DFT results

BaCaMg4Sb4 (space group P2/m) / rSCAN / calculated energy gap 1.1 eV
ordered Mg<sub>0.25</sub>Zn<sub>0.75</sub>O (space group P3m1), uniaxial strain ε = -1% along [0001] / PBE (remark: doubtful) / static k value 9
CsTlSn2Cl6 (space group P4/mmm) / PET-OMat-S (machine-learned potential) (remark: without LO-TO splitting) / highest-frequency Γ mode without LO–TO splitting 223 cm^-1
AlSc<sub>2</sub>N<sub>3</sub> (space group R3) / SevenNet-l3i5 (machine-learned potential) / single-crystal elastic constant C44 106.5 GPa / VRH Poisson's ratio 0.326 / polycrystalline longitudinal sound velocity 8.237 km s⁻¹ / polycrystalline transverse sound velocity 4.188 km s⁻¹ / θ<sub>D</sub> from elastic constants 599.4 K
MgGeO<sub>2</sub> (space group Cmc2<sub>1</sub>) / PBE (remark: doubtful: it includes the strain energy of another functional's geometry) / formation energy per atom -1.7 eV atom⁻¹
HfGe2SiO8 (space group Pmmm) / SevenNet-l3i5 (machine-learned potential) / formation energy per atom -2.2 eV atom⁻¹
ordered Zr<sub>0.5</sub>Ti<sub>0.5</sub>Cl<sub>4</sub> (space group P2) / GW (G0W0 from PBE) / calculated E<sub>g</sub> (direct) 5.064 eV
MgZnO2 (space group P3m1), P3m1 order with 50% unlike pairs / HSE06@PBE / calculated energy gap 3.6 eV [experiment: Mg0.5Zn0.5O (alloy): band gap = 4.5 eV (film)]
δ-Al<sub>3</sub>Ni<sub>2</sub> / PBE / ρ<sub>0</sub> × λ (∥ c) 18.16 10⁻¹⁶ Ω m²
CoSe (space group P63/mmc) / PET-OMat-S (machine-learned potential) / lowest Γ-point phonon frequency excluding acoustic modes (imaginary reported as negative) 84.77 cm^-1
ZrSSe, sheet, isotropic in-plane strain of +1.6% / PBEsol / direction-averaged hole mass m<sub>h</sub> (harmonic mean) 0.201 m₀ / strain-induced change in total energy 5.150 meV atom⁻¹ / mean in-plane 2D stress (positive = tensile) 1.315 N/m
Ru2FeSn (space group Fm-3m) / r2SCAN / θ<sub>D</sub> from elastic constants 418.6 K
PtTe<sub>2</sub> (platinum ditelluride) (space group P-3m1), external pressure of 3 GPa / PBE+D3(BJ) / calculated energy gap 0.0 eV [experiment: PtTe2 (1T monolayer, P-3m1): band gap = 0.51 eV (monolayer, film, scanning tunneling spectroscopy)]
α-lithium metagallate, uniaxial strain ε = +2.4% along [11-20] / PBEsol+D3(BJ) / volume per atom 9 Å³/atom [experiment: unstrained LiGaO2 (Pna21): volume = 10.75 Å³/atom (diffraction)]
Ge<sub>7</sub>C (space group P-43m) / r2SCAN / formation energy per atom 0.3 eV atom⁻¹
CoTi (space group Pm-3m) / PBE / magnetization M 0.4 μB/atom
Mg<sub>6</sub>SSe<sub>4</sub>Te (space group P3m1) / PET-OMat-S (machine-learned potential) / G<sub>VRH</sub> 15.23 GPa / E<sub>Hill</sub> 40.88 GPa / single-crystal elastic constant C11 67.70 GPa / single-crystal elastic constant C12 32.49 GPa / single-crystal elastic constant C13 28.46 GPa / single-crystal elastic constant C33 74.52 GPa
ordered Ge<sub>0.125</sub>Si<sub>0.875</sub>C (space group Pm), keeping the SnSi<sub>7</sub>C<sub>8</sub> lattice / PBE (remark: doubtful) / conduction-band effective mass 0.36 m₀
AlInZnO<sub>4</sub> (space group Imma), uniaxial strain ε = -1.5% along [010] / PET-OMat-S (machine-learned potential) / strain-induced change in total energy 1.548 meV atom⁻¹ / axial stress under uniaxial loading (tensile positive) -2.893 GPa
TiBeN<sub>2</sub> (space group P-6m2) / PBE+D3(BJ) (remark: doubtful) / formation energy per atom -0.4 eV atom⁻¹
Na6AsPO8 (space group P23) / PBEsol / mass density 2.863 g/cc / average nearest-neighbor distance ⟨d<sub>NN</sub>⟩ 1.889 Å / unit cell dimension a 5.997 Å / average nearest-neighbor distance at the 4-coordinate Na site 2.327 Å
K2Na3Br5 (space group I4/mmm) / PBEsol / formation energy per atom -1.7 eV atom⁻¹
InGaAl2O6 (space group Cm), -0.75% biaxial strain in the (010) plane / PBE0@PBE / calculated E<sub>g</sub> (direct) 5.387 eV
MoVSe4 (space group P-6m2), -2.25% biaxial strain in the (0001) plane / rev-vdW-DF2 / largest on-site spin moment 0.672 μB / strain-induced change in total energy 13.32 meV atom⁻¹ / avg. in-plane stress (+ = tension) -4.710 GPa